DFT results

Calculations on the (001) surface of Ti₂SnO₆ [C2/m, no. 12] with r2SCAN yield a surface formation energy of 0.78 J m⁻².
Calculations on cubic perovskite BZO with r2SCAN yield a volume of 14.9 Å³ per atom. Measurements on it find a volume of 14.73 Å³/atom (diffraction).
With r2SCAN, we obtain for Sc3Ti4Ge2N10 [P-1] a volume of 10.8 Å³ per atom.
With r2SCAN, we obtain for the (31̄2̄4) surface of Co₃RhSn₃Ge₃Te₆ [R3, no. 146] (nonmagnetic calculation) (remark: may be polar) a surface formation energy of 0.85 J m⁻².
With Boltzmann equation in PET-MAD, on a structure that the potential relaxed and DFT didn't, we obtain for Rb3InBiAs [Ima2] (temperature: 300) a fractional contribution of the wave-like channel to κ_ph at T = 300 K from the BTE using a machine-learning potential (MLP) of 28.41 %, a Γ_4ph/Γ_total of heat-carrying modes (300 K, BTE, ML potential) of 24.4 %, a MFP below which phonons contribute 50% of κ_lat at 300 K (ML potential, BTE) of 5.7 nm, a 300 K lattice thermal conductivity (LTC) along a from the Peierls–Boltzmann equation using a machine-learned potential of 0.41 W m⁻¹ K⁻¹, a κ_ph,b (300 K, MLIP + BTE) of 0.22 W m⁻¹ K⁻¹ and a κ_ph ∥ c (300 K, BTE, ML potential) of 0.25 W m⁻¹ K⁻¹.
Calculations on the (011̄7) surface of RuSi₃B₄C₃ [P3m1, no. 156] with r2SCAN yield a surface formation energy of 2.61 J m⁻².
Calculations on Sr₂HfO₄ [P4₂/ncm, no. 138] with r2SCAN yield a static dielectric constant κ of 20.1.
Calculations on SrNi₂Si [R3̄m, no. 166] with linear response in r²SCAN yield an electron-phonon coupling strength of 0.32.
With r²SCAN+rVV10, we obtain for Cu₂S (cuprous sulfide) [Pn3̄m, no. 224] a net magnetic moment μ of 0.00 Bohr magnetons per atom.
Calculations on Li₁₂Ca₂La₂Te₃ [P4/nmm, no. 129] (wavelength: 800, thickness: 10) with PBEsol yield a redness (a*) of 5, a CIELAB b* of 56, a chroma C* of 56, an integrated solar absorptance A_sol of an optically flat surface of 32 %, a visible light transmission (VLT) at 10 nm film thickness of 81 % and a spectral bandwidth of optical hyperbolicity of 0.00 eV.
With r2SCAN, we obtain for Ti₇Pd₉Sb₉ [C2, no. 5] a volume of 21.0 Å³ per atom.
Calculations on Zn₃Te₂S [P2₁, no. 4] with r²SCANh, of the electrons alone, at long wavelengths yield a Δn of 0.034 and an index of refraction of 2.582.
With HSE06, we obtain for Li2BiSbSe4 [P2/m] a calculated band gap of 1.25 eV.
Calculations on CdGa₂SiAs₄ [I4̄2m, no. 121] with r²SCAN+rVV10 yield a shear elastic modulus of 41 GPa and a Young's modulus of 103 GPa.
With r²SCAN+rVV10, we obtain for HgInAlSe₄ [I4̄, no. 82] an aa component of the lattice thermal conductivity tensor at 300 K (BTE with r2SCAN force constants) of 1.77 W m⁻¹ K⁻¹, a κ_lat,b (300 K, BTE, r2SCAN) of 1.77 W m⁻¹ K⁻¹, a κ_ph ∥ c (300 K, BTE, r2SCAN) of 1.70 W m⁻¹ K⁻¹, a phonon mean free path at which the normalized cumulative κ_L reaches 0.5 (BTE with r2SCAN, T = 300 K) of 69.7 nm, a directionally averaged lattice thermal conductivity κ_l at 300 K for a monoisotopic composition (Peierls–Boltzmann equation, r2SCAN) of 1.76 W m⁻¹ K⁻¹ and a 4-phonon to total scattering rate ratio for heat-carrying modes (phonon BTE, r2SCAN, 300 K) of 17.1 %.
With Meep, on r²SCAN+U with the gap of HSE06, we obtain for MgNiPd2O6 [Cmmm] a polarization extinction ratio (PER) of the wire grid at 365 nm of 28.8 dB and a wire-grid polarizer transmittance at 365 nm of 65 %.
With r2SCAN, we obtain for CaHfO₃ (calcium hafnate) [R3̄, no. 148] (temperature: 300) a κ_ph ∥ c (300 K, BTE, r2SCAN) of 8.02 W m⁻¹ K⁻¹.
With HSE06 with independent particles, we obtain for MoO₃ (molybdenum(VI) oxide) [P6₃, no. 173] (wavelength: 193) an absorption coefficient α at λ = 193 nm from the HSE06 band structure of 116.30 per μm, an ion-clamped IPA dielectric constant computed on HSE06 bands of 5.63 and a HSE06 Abbe number of 15.6. Measurements on MoO3 (Pnma) find an electronic permittivity of 5.7.
Calculations on ZnGeAs2 [P-4m2] (temperature: 300) with Boltzmann equation in PET-MAD, on a structure that the potential relaxed and DFT didn't yield a fractional contribution of the wave-like channel to κ_ph at T = 300 K from the BTE using a machine-learning potential (MLP) of 0.22 %, a Γ_4ph/Γ_total of heat-carrying modes (300 K, BTE, ML potential) of 9.7 %, a MFP below which phonons contribute 50% of κ_lat at 300 K (ML potential, BTE) of 156.4 nm, a 300 K lattice thermal conductivity (LTC) along a from the Peierls–Boltzmann equation using a machine-learned potential of 28.26 W m⁻¹ K⁻¹, a κ_ph,b (300 K, MLIP + BTE) of 28.26 W m⁻¹ K⁻¹ and a κ_ph ∥ c (300 K, BTE, ML potential) of 24.08 W m⁻¹ K⁻¹. When ZnGeAs2 (I-42d) is measured, the thermal conductivity is 0.11 W/(cm K) (300 K) and the thermal conductivity is 11 W/(m K) (300 K).
Calculations on the (110) surface of Co₃Ge₃Si₄ [Im3̄m, no. 229] (nonmagnetic calculation) with r2SCAN yield a vacuum work function of 4.58 eV.
With Boltzmann equation in r²SCAN+U, with Ta's mass set to 51, we obtain for Ta2VO6 [P42/mnm] (temperature: 300, grain: 50, mass of: Ta, mass: 51.0) a mean relative phonon linewidth at 300 K (BTE, r2SCAN+U, one element's mass changed) of 2.56 %, an off-diagonal fraction of the phonon thermal conductivity at 300 K in an r2SCAN+U BTE calculation with the mass of one atomic species changed of 6.77 %, a 4ph share of the total scattering rate of heat-carrying phonons at 300 K (r2SCAN+U phonon BTE, mass substitution on one element) of 8.4 % and a mean free path above which phonons carry half of the heat at 300 K (Boltzmann transport equation, r²SCAN+U, altered mass for one element) of 33.8 nm.
Calculations on Na₂SnBi [P4/mmm, no. 123] with r²SCAN+rVV10, for the best-conducting or the mean polarisation yield a lowest plasmon energy (best-conducting or mean polarization) of 3.58 eV.
Calculations on Pb₃As₂ [R3̄m, no. 166] with G0W0@r²SCAN yield an inelastic lifetime τ of 2 eV electrons in the G0W0 approximation of 11.4 fs, an electron IMFP at 2 eV (G0W0) of 13.6 nm, an electron IMFP at 5 eV (G0W0) of 2.1 nm, a G0W0 quasiparticle lifetime of holes 2 eV below the Fermi level of 13.7 fs and an inelastic scattering length of holes at 2 eV in the G0W0 approximation of 9.7 nm.
Calculations on the (011) surface of Sc₆Au₅ [Immm, no. 71] with r2SCAN yield a surface formation energy of 1.27 J m⁻².
With r2SCAN, we obtain for Ac₄IrCSeI [C2/m, no. 12] a formation energy per atom of -1.17 eV atom⁻¹.
Calculations on α-germanium monotelluride (temperature: 600, bands: hse06, carriers: electrons, doping: 19) with phonons at Γ and the response to a field (r²SCAN+rVV10) yield a low-frequency dielectric constant used as input to AMSET of 81.4 and an effective polar-mode energy E_po of 20 meV.
Calculations on the (010) surface of ordered CdSe₁.₅S₀.₅ [P2₁, no. 4] with r²SCAN+rVV10 yield a surface formation energy of 0.45 J m⁻².
Calculations on cinnabar-type mercuric selenide with HSE06 yield a calculated smallest direct band-gap energy E_g,dir of 1.49 eV and a calculated SOC-corrected band gap of 1.40 eV. Experiment gives HgSe (F-43m) a band gap of 0.0 eV (zero-gap material).
Calculations on MnCu [P4/nmm, no. 129] with r2SCAN yield a r2SCAN full-QHA average linear CTE at 300 K of 16.2 ppm/°C and a percentage of the positive CTE contribution offset by negative-Grüneisen modes at 300 K (r2SCAN) of 0.00 %.
With r2SCAN, we obtain for BiOF (bismuth oxide fluoride) [Pbcm, no. 57] a high-frequency dielectric constant ε_∞ used in the polaron model of 4.50.
With r2SCAN, we obtain for the (001) surface of wilkmanite (trinickel tetraselenide) a surface formation energy of 0.33 J m⁻².
With r²SCAN+U with the gap of HSE06, with independent particles, we obtain for LaCuO3 [R-3c] a film k at 365 nm of 2.10 and a real part of the film's complex refractive index at 365 nm of 1.86.